Computed values

half-Heusler SnAuMg by PBEsol => average volume per atom 22 Å³ per atom; vs experiment: volume = 21.95 Å³/atom (diffraction)
tetragonal AsGa2AlN4 in P-42m, no. 111 by PET-OMat-S (machine-learned potential) => average volume per atom 12 Å³ per atom
CaBe2Ge2-type Ni2ThP2, +0.75% biaxial strain parallel to (100) by PBEsol => average volume per atom 15 Å³ per atom
double perovskite TaLa2LiO6, -2% biaxial strain parallel to (001) by PET-MAD-S 1.6 (machine-learned potential) => average volume per atom 13 Å³ per atom
RbTiOSe in Pmm2 by SevenNet-0 (machine-learned potential) (remark: doubtful: it relaxed to a cell whose proportions differ from the given one's by over 8%) => average volume per atom 26 Å³ per atom
orthorhombic Cd4Zn2SeTe5 in Pmm2, no. 25, +0.8% biaxial strain parallel to (010) by r2SCAN => average volume per atom 32 Å³ per atom
tetragonal VFe4C2Si in I4/mcm, no. 140 by PBE => average volume per atom 10 Å³ per atom
hcp Co in P63/mmc, no. 194 by MACE-MPA-0 (machine-learned potential) => average volume per atom 11 Å³ per atom; vs experiment: volume = 11.08 Å³/atom (diffraction)
In2GaN3 in Cm, -1% biaxial strain in the (010) plane by GFN1-xTB (tight binding) => average volume per atom 16 Å³ per atom
tetragonal Pd3P in I-4, no. 82 by LDA => average volume per atom 14 Å³ per atom; vs experiment: Pd3P (Pnma): volume = 14.35 Å³/atom (diffraction)
cubic NbC by r2SCAN => average volume per atom 11 Å³ per atom; vs experiment: volume = 11.16 Å³/atom (diffraction)
hexagonal GaBN2 in P-6m2, no. 187 by LDA => average volume per atom 12 Å³ per atom
galena (PbS), -0.75% biaxial strain parallel to (001) by PBE => average volume per atom 27 Å³ per atom; vs experiment: unstrained PbS (Fm-3m): volume = 25.91 Å³/atom (150 K, diffraction)
hexagonal VMnN2Br2 in P-6m2, no. 187 by rev-vdW-DF2 => average volume per atom 17 Å³ per atom
cubic IrMgBa2O6 in Fm-3m, no. 225, at 20 gigapascals by PBE (remark: not the ground state) => average volume per atom 12 Å³ per atom
monoclinic MgSbF5 in P21/c, no. 14, -0.8% biaxial strain parallel to (010) by PET-MAD-S 1.6 (machine-learned potential) => average volume per atom 14 Å³ per atom
trigonal GaCu2ScO4 in P-3m1, no. 164 by PBE+U => average volume per atom 12 Å³ per atom
delta-CuTi by PBE => average volume per atom 14 Å³ per atom; vs experiment: volume = 14.08 Å³/atom (diffraction)
orthorhombic FeMg3Si2O8 in Pmc21, no. 26, +0.75% [010] uniaxial strain by PBEsol => average volume per atom 11 Å³ per atom
Ge3Si3N8 in R3 by PET-OMat-S (machine-learned potential) => average volume per atom 11 Å³ per atom
orthorhombic ZrSnN2 in Ima2, no. 46 by PET-MAD-S 1.6 (machine-learned potential) => average volume per atom 17 Å³ per atom
trigonal Zn2MgSSe2 in P-3m1, no. 164 by PBE => average volume per atom 19 Å³ per atom
hexagonal BaZrSe3 in P63/mmc by PBE => average volume per atom 29 Å³ per atom
Rb2RuF6 in P-3m1 by PBE => average volume per atom 18 Å³ per atom